Simulation summary

Compound & Space group & Case & measured & Method & Remark & Result \\
\hline
hexagonal AlHg₂ & P6₃mc & - & - & MACE-MPA-0 (machine-learned potential) & without LO-TO splitting & highest zone-center phonon 166 cm⁻¹ \\
cubic AlMo₆Si & Pm3̄ & - & - & DFT (PBEsol) & - & volume 14.6 Å³ per atom \\
monoclinic ordered Sn₀.₂₅Ge₀.₇₅S₂ & C2/m & - & - & HSE06+D3(BJ) & - & calculated band gap 1.43 eV \\
orthorhombic InMnNO & Pmc2₁ & - & - & TASK & not the ground state & density of states within about 0.2 eV of the Fermi level 0.072 states/eV per atom; spin polarisation near the Fermi level 81.71 %; largest spin moment on one atom 4.502 μB \\
hexagonal NbKTe₂ & P6̄m2 & - & - & SCAN & doubtful & hole mass (harmonic mean over directions) 0.824 m_e \\
CdTi4SnC2 & P-6m2 & - & - & r2SCAN meta-GGA & - & volume 14.9 Å³ per atom \\
rhombohedral LaGaO3 & R-3c & +1.2% uniaxial strain along [1-100] & - & DFT (PBEsol) & - & energy relative to the unstrained cell 1.139 meV/atom; uniaxial stress, positive in tension 2.633 GPa \\
trigonal InGaAsBi & P3m1 & - & - & AM05 & without LO-TO splitting & highest zone-center phonon 235 cm⁻¹ \\
Ca2LuWO6 & C2/m & - & - & DFT (PBEsol) & - & volume 12.7 Å³ per atom \\
orthorhombic ordered Ga₀.₇₅Al₀.₂₅P₀.₂₅Sb₀.₇₅ & Pmm2 & - & - & r2SCAN50 & - & calculated band gap 2.82 eV \\
BaInSnH & P3m1 & - & - & DFT (PBEsol) & - & elastic Debye temperature 242.0 K \\
BN & F-43m & +2% uniaxial strain along [001] & unstrained BN (cubic, F-43m): density = 3.48 g/cm³ (theoretical full density) & r2SCAN meta-GGA & - & density 3.458 g/cm³; mean distance to the nearest neighbour 1.570 Å; shortest distance from B to its first shell of neighbours 1.570 Å; longest distance from B to its first shell of neighbours 1.570 Å; mean transverse strain -0.326 % \\
ZrPt3S8 & P-3m1 & - & - & DFT-LDA & - & lowest optical phonon at the zone centre (negative if imaginary) -132.3 cm⁻¹ \\
tetragonal ordered Cd₀.₈Hg₀.₂Se₀.₂Te₀.₈ & I4̄ & - & - & DFT (PBEsol) & - & formation energy -0.37 eV per atom \\
rhombohedral Zn₂Mo & R3̄m & - & - & HSE06 hybrid DFT & - & calculated band gap 0.00 eV \\
trigonal PtPdSr₂O₆ & P312 & - & - & DFT-LDA & doubtful: it includes the strain energy of another functional's geometry & energy of mixing from SrPdO3 and SrPtO3 in the P6322 structure -1.402 meV/atom \\
orthorhombic NiBaO₂ & Cmcm & - & volume = 15.58 Å³/atom (diffraction) & DFT (PBEsol) & - & volume 15.3 Å³ per atom \\
Bi3GaSe6 & R3m & on the lattice of Bi3InSe6 & - & rVV10 & without LO-TO splitting & highest zone-center phonon 180 cm⁻¹ \\
tetragonal InScY & P4/nmm & - & - & PET-OMAD-S (machine-learned potential) & - & formation energy -0.38 eV per atom \\
monoclinic Hf₂PbBaO₆ & Cm & - & - & DFT (PBEsol) & - & electron effective mass 0.54 electron masses \\
monoclinic Cu₂Pt & C2/m & - & - & DFT (PBEsol) & - & density of states within about 0.2 eV of the Fermi level 0.493 states/eV per atom \\
Zn8S6TeSe & Pm & - & - & HSE06 hybrid DFT & - & formation energy -0.89 eV per atom \\
orthorhombic zinc germanium nitride & - & - & band gap = 3.3 eV (orthorhombic) & PBEsol+U & - & calculated band gap 2.00 eV \\
A15 vanadium-gallium & Pm3̄n & - & - & MACE-MPA-0 (machine-learned potential) & - & volume 13.7 Å³ per atom \\
orthorhombic NbIn₃O₄ & Imm2 & - & - & r2SCAN0 & - & calculated band gap 2.69 eV \\
monoclinic ordered In₀.₅Al₀.₅S & C2/c & - & - & DFT (PBEsol) & - & calculated smallest direct gap 0.822 eV \\
tetragonal MgB₂GeN₄ & I4̄2m & uniaxial strain ∥ [100]: -1.2% & - & r2SCAN meta-GGA & - & lattice constant c 8.429 Å; density 4.301 g/cm³; mean distance to the nearest neighbour 1.706 Å; shortest distance from Ge to its first shell of neighbours 1.853 Å; longest distance from Ge to its first shell of neighbours 1.853 Å; mean transverse strain 0.374 % \\
Nb2VRh & P4/mmm & - & - & PET-OMAD-S (machine-learned potential) & without LO-TO splitting & highest zone-center phonon 270 cm⁻¹ \\
Al2NP & P3m1 & +1.6% biaxial strain in the (11-20) plane, other dimensions held & - & DFT (PBEsol) & - & lowest optical phonon at the zone centre (negative if imaginary) 148.1 cm⁻¹ \\
cubic RhMnTiGe & F4̄3m & - & - & HISS & - & calculated band gap 1.25 eV \\
Ti3Pd & Cmcm & - & - & PET-OMAD-S (machine-learned potential) & - & formation energy -0.31 eV per atom \\
YLiO2 & R-3m & - & - & DFT (PBEsol) & without LO-TO splitting & highest zone-center phonon 796 cm⁻¹ \\